According to MS-B86bl, corundum-type vanadium sesquioxide (-1% (11-20) biaxial strain) has a V/N of 10.2 Å^3/atom. In experiments on unstrained V2O3 (R-3c), the volume is 9.91 Å³/atom (diffraction). According to r2SCAN meta-GGA, Ruddlesden–Popper Ti<sub>2</sub>Sr<sub>3</sub>O<sub>7</sub> (-3% (110) biaxial strain) has an electron effective mass m* of 0.62 mₑ. At the r2SCAN+D3(BJ) level, Bi6S2Te7 (C2/m) (-3% biaxial strain in the (100) plane) shows an a of 22.04 Å, a lattice constant b of 4.183 Å, a unit-cell parameter c of 13.85 Å, a mass per unit volume of 7.310 g cm⁻³, a mean nearest-neighbour distance of 2.944 Å and a shortest Bi–neighbor distance in the first coordination shell of 2.724 Å. According to r2SCAN meta-GGA, Sn6CuTe2 (P-62m) has a D(E) averaged from about 0.2 eV below to about 0.2 eV above E<sub>F</sub> of 0.468 states/eV per atom. At the GGA-PBEsol level, Ca4SbS2Cl (I4/mmm) (remark: doubtful) shows an electron effective mass m* of 0.40 mₑ. According to GFN1-xTB (tight binding), ZrMo2S8 (P-3m1) (remark: doubtful) has a hole effective mass (harmonic mean over directions) of 2.700 mₑ. At the r2SCAN meta-GGA level, BiGa2AlN4 (Aem2) shows a hole effective mass (harmonic mean over directions) of 1.317 mₑ and an energy relative to the ordered I-4 structure of 2.314 meV per atom. At the HSE06 hybrid DFT level, brownmillerite Fe<sub>2</sub>Sr<sub>2</sub>O<sub>5</sub> (Pbcm) shows a net spin moment of 1.11 μB per atom. At the PET-OMAD-S (machine-learned potential) level, L12 SnPt<sub>3</sub> (uniaxially strained by +1% along [111]) shows a V/N of 16.1 Å^3/atom. In experiments on unstrained SnPt3 (Pm-3m), the volume is 16.00 Å³/atom (diffraction). According to LAK, BiAg<sub>2</sub>LaO<sub>2</sub>Se<sub>2</sub> (P4mm) has a calculated direct band gap of 0.965 eV. At the optB88-vdW level, Ta7Cr (R-3m) shows a D(E) averaged from about 0.2 eV below to about 0.2 eV above E<sub>F</sub> of 1.256 states/eV per atom. At the r2SCAN meta-GGA level, Cu2ZnSiSe4 (Pmn21) (at 0.5 GPa) shows an a of 7.723 Å, a lattice constant b of 6.753 Å, a unit-cell parameter c of 6.439 Å, a mass per unit volume of 5.305 g cm⁻³, a mean nearest-neighbour distance of 2.337 Å and a shortest Zn–neighbor distance in the first coordination shell of 2.432 Å. Experiment gives Cu2ZnSiSe4 (Pmn21) a = 7.83, b = 6.737, c = 6.449 Å (295 K, X-ray powder diffraction, on the paper's own axes). Experiment gives Cu2ZnSiSe4 (orthorhombic wurtz-stannite, Pmn21) at ambient pressure a density of 5.25 g/cm³ (calculated from X-ray cell).